| Formula | Space group | System | measured | Theory | Remark | Result |
|---|---|---|---|---|---|---|
| CaMg2AsBi | No. 156 | - | - | DFT (PBE) | - | theoretical E_g^dir 0.497 eV |
| Sr3LaTaAl3O12 | No. 38 | +0.8% uniaxial strain along [100] | - | DFT (PBEsol) | - | volume per atom 11 Å3/atom |
| calcium cadmium zinc oxide CaCd2ZnO4 | No. 6 | - | - | PBE+D4 | - | orientationally averaged effective hole mass (harmonic average) 0.516 mₑ |
| tungsten gallium aluminum carbide W4GaAlC2 | No. 187 | +1% uniaxial strain along [0001] | - | DFT (PBEsol) | - | volume per atom 13 Å3/atom |
| Cd4TeSe3 | P-43m | on the lattice of Hg4TeSe3 | - | PBEsol+D3 | - | incompressibility 50 GPa |
| beta-tungsten disilicide | - | -2.4% biaxial strain in the (0001) plane | - | PET-OMat-S (machine-learned potential) | - | E_strained − E_unstrained 19.14 meV/atom; mean biaxial stress (tension positive) -10.05 GPa |
| Pb2GeSi | No. 21 | on the lattice of Sn2GeSi | - | DFT (PBEsol) | - | electronic density of states near the Fermi level (within about 0.2 eV) 0.427 states/eV per atom; mean Fermi velocity ⟨v_F⟩ 11.31 10⁵ m/s |
| HfNb2Mo3N6 | P3m1 | +1.5% uniaxial strain along [1-100] | - | DFT (r2SCAN) | - | volume per atom 11 Å3/atom |
| Si2GeO6 | No. 5 | - | - | DFT (PBEsol) | - | mean distance d_avg of the 4 nearest atoms from the Ge site 1.740 Å |
| AlGaN2 | Cm | - | - | DFT (PBEsol) | - | density 4.745 g/cm3; average distance from each atom to its closest neighbor 1.905 Å; a 11.55 Å; unit-cell edge length b 3.148 Å; lattice parameter c 7.457 Å; conventional unit cell angle β 105.0 degrees |
| rock-salt sodium bromide | No. 225 | - | volume 26.65 Å³/atom (305 K, diffraction) | r2SCAN+rVV10 | - | volume per atom 25 Å3/atom |
| InP (indium phosphide) | - | +1% biaxial strain in the (001) plane | unstrained InP (zincblende, F-43m): band gap 1.41 eV (0 K) | GW (G0W0@PBE) | - | theoretical band gap 0.8 eV |
| platinum zinc aluminum germanide Pt3Zn3AlGe | No. 38 | - | - | DFT (PBE) | - | theoretical band gap 0.0 eV |
| ZrSSe | No. 156 | - | - | rVV10 | - | volume per atom 25 Å3/atom |
| intermetallic Hf2Ag | No. 139 | - | - | optB88-vdW | - | electronic density of states near the Fermi level (within about 0.2 eV) 0.431 states/eV per atom; mean Fermi velocity ⟨v_F⟩ 4.642 10⁵ m/s |
| Pb2ZrTiO6 (PZT 50/50) | No. 99 | +1.5% uniaxial strain along [100], other dimensions held | - | DFT (PBE) | doubtful | orientationally averaged effective hole mass (harmonic average) 0.504 mₑ |
| intermetallic Co3Zn2 | No. 166 | spins ferromagnetic | - | DFT (PBEsol) | - | net spin moment 0.9 μ_B/atom |
| rutile-type tungsten dioxide | - | - | WO2 (P21/c): volume 11.09 Å³/atom (diffraction) | DFT (PBEsol) | - | volume per atom 11 Å3/atom |
| strontium bismuth oxide SrBi2O6 | No. 162 | - | - | DFT (PBEsol) | without LO-TO splitting | highest Γ-point phonon frequency 559 1/cm |
| Bi2O2S (bismuth oxysulfide) | No. 160 | - | - | rev-vdW-DF2 | - | volume per atom 19 Å3/atom |
| Ge2SiC | P3m1 | at 0.5 GPa | - | revPBE | - | theoretical band gap 0.0 eV |
| Sn2PtS3Se3 | No. 8 | +2.4% biaxial strain in the (001) plane | - | rVV10 | - | theoretical band gap 0.2 eV |
| PbZrO3 | Amm2 | - | - | GLLB-SC | - | orientationally averaged effective hole mass (harmonic average) 0.733 mₑ |
| Li2HgSi2O6 | No. 148 | - | - | DFT (PBE) | - | E_f -1.8 eV atom⁻¹ |